At the PBEsol level, rhombohedral LiNaO₆SnTe [R3] shows an optical absorption threshold at 10 per micron of 3.729 eV, a R at 589 nm of 11.21 %, a refractive index n (λ = 589 nm) of 2.006, an extinction coefficient at 589 nm of 0.000, a refractive index n (λ = 193 nm) of 2.187 and an extinction coefficient at 193 nm of 0.522. According to SCAN, antiperovskite Co₃FeN (+2.4% uniaxial strain along [110], other dimensions held) has a density of states within about 0.2 eV of the Fermi energy of 0.595 states/eV per atom, a spin polarization P close to the Fermi level of -75.75 % and a maximum site-projected spin moment of 3.236 μB. According to r2SCAN+rVV10, rhombohedral AsCaS₃ [R3̄] (remark: doubtful: it includes the strain energy of another functional's geometry) has an enthalpy of formation of -1.04 eV atom⁻¹. At the GW (G0W0 from PBEsol) level, rhombohedral BrClCsKO₈ [R3m] shows a calculated bandgap of 7.77 eV. According to PBEsol, rhombohedral BaCdO₈S₂ [R3̄] has a V/N of 13.4 A^3/atom. According to HSE06, rhombohedral Br₆NiSr [R3̄] has a lattice constant a of 6.666 angstrom, a lattice constant c of 18.59 angstrom, a theoretical density of 4.358 g/cm^3 and a mean distance to the closest neighbouring atom of 2.475 angstrom. At the PET-OMAD-S (machine-learned potential) level, trigonal CdHgMgS₃ [P3m1] shows an enthalpy of formation of -0.74 eV atom⁻¹. According to GW (G0W0 from HSE06), rhombohedral AlO₆ScY₂ [R3̄] has a calculated bandgap of 6.84 eV. At the HSE06 level, orthorhombic CoNi₂Pt₃V₃ [Imm2] shows a calculated bandgap of 0.00 eV. According to HSE06, CaTa2O6 [P4/mmm] (on the lattice of SrTa2O6) has a mean distance to the closest neighbouring atom of 2.047 angstrom and a mean distance d_avg of the 12 nearest atoms from the Ca site of 2.709 angstrom. According to LAK, tetragonal IrPbRhSc₃ [P4mm] has a density of states within about 0.4 eV of the Fermi energy of 0.463 states/eV per atom. According to PET-MAD-S 1.6 (machine-learned potential), Zr6CO2 [P-31m] (on the lattice of Ti6CO2) has a C44 of 149.7 GPa, a Poisson's ratio from the Hill-averaged bulk and shear moduli of 0.361, a polycrystalline longitudinal sound velocity of 8.171 km s⁻¹, a polycrystalline shear wave velocity of 3.815 km s⁻¹ and an elastic Debye temperature θD of 553.7 K. According to PBEsol, rhombohedral Al₂C₃Mn₅ [R3̄m] has an enthalpy of formation of -0.18 eV atom⁻¹. According to rev-vdW-DF2, trigonal Pd₃S₃Se₂Te [P3m1] has a density of states within about 0.2 eV of the Fermi energy of 0.430 states/eV per atom. According to r2SCAN, tetragonal Hf₅W₄ [I4/mmm] has a theoretical density of 15.82 g/cm^3, a mean distance to the closest neighbouring atom of 2.778 angstrom, a lattice constant a of 10.18 angstrom, a lattice constant c of 3.297 angstrom and a mean distance between the Hf site and its first-shell neighbors of 3.117 angstrom. According to r2SCAN, monoclinic MgO₄Sr [C2] (+0.5% biaxial strain in the (100) plane) has a calculated bandgap of 3.33 eV. According to PBEsol, monoclinic O₇SrTi₃ [P2₁/m] (-1% uniaxial strain along [100]) has a V/N of 12.0 A^3/atom. At the WC level, Rh8Al5Ga3 [P1] (P1 order with 58% unlike pairs) (remark: doubtful: it includes the strain energy of another functional's geometry) shows an enthalpy of formation of -0.81 eV atom⁻¹. According to MACE-MPA-0 (machine-learned potential), Mo2Cr3Fe [R-3m] has a C44 of 71.04 GPa, a Poisson's ratio from the Hill-averaged bulk and shear moduli of 0.303, a polycrystalline longitudinal sound velocity of 5.656 km s⁻¹, a polycrystalline shear wave velocity of 3.009 km s⁻¹ and an elastic Debye temperature θD of 425.9 K. According to WC, rhombohedral CuScSeTe [R3m] (on the lattice of CuGaSeTe) (remark: doubtful: the gap is so narrow that the bands may be crossed or inverted) has a calculated direct band gap of 0.929 eV. According to HSE06, orthorhombic Ba₂BiLi₂Sb [Imma] (+1% biaxial strain in the (001) plane) has a calculated direct band gap of 0.797 eV, an energy difference ΔE with respect to the unstrained lattice of 1.048 meV/atom and a mean biaxial stress (tension positive) of 0.584 GPa. According to r2SCAN, tetragonal Mn₇Pd₉ [I4/mmm] (at 6 GPa) (remark: not the ground state) has a density of states within about 0.4 eV of the Fermi energy of 0.311 states/eV per atom, a spin polarization P close to the Fermi level of -20.03 % and a maximum site-projected spin moment of 4.152 μB. At the HSE06 level, orthorhombic CaO₄Sc₂ [Pnma] (at 20 GPa) shows a calculated direct band gap of 5.146 eV. According to PBEsol, tetragonal AuFSeSr [P4/nmm] has a C33 of 73.83 GPa, a C44 of 31.25 GPa, a Poisson's ratio from the Hill-averaged bulk and shear moduli of 0.321, a polycrystalline longitudinal sound velocity of 3.562 km s⁻¹, a polycrystalline shear wave velocity of 1.830 km s⁻¹ and an elastic Debye temperature θD of 226.7 K. At the HSE06 level, tetragonal Cu₃Fe₆Ir₂Pd [P4/mmm] shows a density of states within about 0.4 eV of the Fermi energy of 0.500 states/eV per atom, a spin polarization P close to the Fermi level of -34.76 % and a maximum site-projected spin moment of 3.301 μB. At the HSE06 level, orthorhombic Au₂U [Cmmm] (+3% biaxial strain in the (001) plane) shows a net magnetic moment μ of 0.00 μ_B/atom. According to PBEsol, monoclinic Na₂O₄ScTi [P2/m] has a V/N of 11.1 A^3/atom. At the r2SCAN level, trigonal Bi₂Ge₂Te₅ (-1.6% biaxial strain in the (0001) plane) shows a directionally averaged hole effective mass (harmonic mean) of 0.138 m_0. At the WC level, Heusler MnCo2Si [Fm-3m] (remark: doubtful: it includes the strain energy of another functional's geometry) shows an enthalpy of formation of -0.49 eV atom⁻¹. Experimentally, MnCo2Si (Fm-3m) has a formation enthalpy of -169 kJ/mol (at 298 K, by direct synthesis calorimetry). At the rMS-RPBEl level, RuFeP4 [P2/m] (-1% biaxial strain in the (001) plane) shows a directionally averaged hole effective mass (harmonic mean) of 0.355 m_0, an energy difference ΔE with respect to the unstrained lattice of 4.081 meV/atom and a mean biaxial stress (tension positive) of -4.914 GPa. According to LDA, monoclinic AsCu₃S₃Se [Cm] (-2.25% biaxial strain in the (010) plane) has a density of states within about 0.2 eV of the Fermi energy of 0.151 states/eV per atom. According to PBEsol, cubic Ga [Pa3̄] has a V/N of 18.1 A^3/atom. In the lab, Ga (Cmcm) shows a volume of 18.63 Å³/atom (220 K, diffraction).